[HISS] rhombohedral AlB₄As₅ (space group R3m): mean atomic volume = 15.1 Å³ per atom
[rSCAN] cubic W₃Pd (space group Pm-3n): mean atomic volume = 15.6 Å³ per atom
[MS0] tetragonal AgZnPO₄ (space group I-4), +1.6% biaxial strain parallel to (001): mean atomic volume = 14.5 Å³ per atom; vs observed: unstrained AgZnPO4 (P21/c): volume = 14.08 Å³/atom (296 K, diffraction)
[DFT-r2SCAN] rhombohedral AgRhS₂ (space group R-3m): mean atomic volume = 19.3 Å³ per atom